crystal & space group & system & lab value & theory & remark & result \\
\hline
W$_2$VS$_5$Te & P3m1 & with the lattice vectors of W$_2$ZrS$_5$Te & - & r²SCAN & - & net magnetization 0.12 Bohr magnetons per atom \\
Ag$_4$WO$_5$ & I4/m & biaxial ε$_∥$ = -2%, (001) plane & - & GAM & - & atomic volume 15.0 Å3/atom \\
La$_2$MnIr$_2$ & C2/m & - & - & GGA-PBEsol & - & atomic volume 21.1 Å3/atom \\
Rb4TiVF10 & C2/m & - & - & HSE & - & calculated band-gap energy 1.14 eV \\
Pb$_3$Sn$_2$ZnS$_6$ & C2/m & - & - & r²SCAN & - & atomic volume 24.7 Å3/atom \\
IrGa & P63/mmc & - & IrGa (Pm-3m): formation enthalpy = -86.6 kJ/mol (298 K, direct synthesis calorimetry) & rSCAN & - & E$_{form}$ -0.23 eV per atom \\
silver carbonate (Ag$_2$CO$_3$) & P2$_1$/m & under uniaxial strain of +2% in the [001] direction & - & DFT-LDA & - & effective mass of electrons 0.77 m_0 \\
Cr4SnS8 & F-43m & spins parallel & - & HSE & - & net magnetization 0.90 Bohr magnetons per atom \\
Y4SnSbS2 & P2/m & - & - & vdW-DF3-opt2 & - & atomic volume 24.9 Å3/atom \\
TiSHCl & R3m & +0.8% biaxial strain in the (0001) plane & - & r²SCAN+D3(BJ) & - & m$_h$* (harmonic average over directions) 1.146 m_0; strain energy per atom 1.412 meV/atom; average in-plane normal stress (+ tensile, − compressive) 1.915 GPa \\
Rh2CoGe & I4/mmm & - & - & r²SCAN & doubtful: it relaxed to a cell whose proportions differ from the given one's by over 8% & atomic volume 13.2 Å3/atom \\
Ge$_3$Bi$_2$Te$_6$ & R$\bar{3}$m & - & - & rev-vdW-DF2 & - & m$_h$* (harmonic average over directions) 0.088 m_0 \\